Simulation summary

Within PET-OMat-S (machine-learned potential), SnSi$_5$C$_6$ [C2] is found to have a volume of 11 Å³/atom.

Within DFT-PBEsol, In4SbBi3 [Amm2] (-0.8% uniaxial strain along [010]) is found to have a volume of 29 Å³/atom.

Within DFT-PBEsol, cinnabar HgTe is found to have a volume of 30 Å³/atom. As measured, HgTe (F-43m) has a volume of 34.01 Å³/atom (diffraction).

Within DFT-PBE, WO3 [Pm-3m] (-2% uniaxial strain along [110]) is found to have a volume of 14 Å³/atom. Experiment gives unstrained WO3 (P21/c) a volume of 13.22 Å³/atom (diffraction).

Within PET-OMat-S (machine-learned potential), Co$_2$OS [P-6m2] (under 10 GPa pressure) is found to have a volume of 11 Å³/atom.

Hf$_3$Al$_3$C$_5$ [P6$_3$/mmc] (-2% (0001) biaxial strain) was studied in CHGNet 0.3.0 (machine-learned potential), where its volume equals 12 Å³/atom.

ordered W$_{0.25}$Mo$_{0.75}$Se$_2$ [P-6m2] (ε_[1-100] = -0.5%, uniaxial) was studied in rev-vdW-DF2, where its volume equals 21 Å³/atom.

zincblende GaN was studied in SevenNet-0 (machine-learned potential), where its volume equals 12 Å³/atom. When GaN (P63mc) is measured, the volume is 11.52 Å³/atom (diffraction).

Within r2SCAN+rVV10, Zr$_8$C$_3$N$_5$ [C2/m] (ordered C2/m structure with 46% unlike-atom pairs) is found to have a volume of 12 Å³/atom.

PtNi$_3$SiGe$_3$ [Pm] (ε_[001] = -1.6%, uniaxial) was studied in DFT-PBE, where its volume equals 14 Å³/atom.

Within DFT-PBEsol, SnSi$_2$O$_6$ [C222] is found to have a volume of 16 Å³/atom.

CoNi$_4$Si$_{10}$ [R-3m] was studied in revPBE, where its volume equals 14 Å³/atom.

Within optB88-vdW, SrGe2 [I4/mmm] is found to have a volume of 30 Å³/atom. Measurements on SrGe2 (P-3m1) find a volume of 25.11 Å³/atom (diffraction).

Within MACE-MPA-0 (machine-learned potential), L11 NiCu (under 1.5 GPa pressure) is found to have a volume of 11 Å³/atom.

Within PET-MAD-S 1.6 (machine-learned potential), HfZrNbN$_3$ [I4mm] (+2% (001) biaxial strain) is found to have a volume of 12 Å³/atom.

Mn [Fmmm] (under 10 GPa pressure) was studied in DFT-PBE, where its volume equals 11 Å³/atom. Measurements on Mn (I-43m) at ambient pressure find a volume of 12.20 Å³/atom (diffraction).

RbKAu6S4 [Cm] (-0.75% uniaxial strain along [001]) was studied in DFT-PBE, where its volume equals 29 Å³/atom.

SrZrO$_3$ [Amm2] was studied in DFT (LDA), where its volume equals 14 Å³/atom. Experimentally, SrZrO3 (Pnma) has a volume of 13.79 Å³/atom (diffraction).

RuSi$_2$ [Fm-3m] was studied in r2SCAN+rVV10, where its volume equals 15 Å³/atom.

Within GFN1-xTB (tight binding), Si$_2$CGe [Cm] (-1.5% (001) biaxial strain) is found to have a volume of 19 Å³/atom.

stannite Cu$_2$HgSiTe$_4$ [I-42m] was studied in DFT-r2SCAN, where its volume equals 28 Å³/atom.

Within DFT-r2SCAN, Pb$_3$Sn$_2$Se$_2$Te$_3$ [I4mm] (under 6 GPa pressure) is found to have a volume of 29 Å³/atom.

SrO2 [Cmcm] was studied in revPBE, where its volume equals 18 Å³/atom. In experiments on SrO2 (I4/mmm), the volume is 13.76 Å³/atom (diffraction).

SrV2P2O10 [Fdd2] was studied in PBE+U, where its volume equals 12 Å³/atom. In experiments on it, the volume is 11.50 Å³/atom (293 K, diffraction).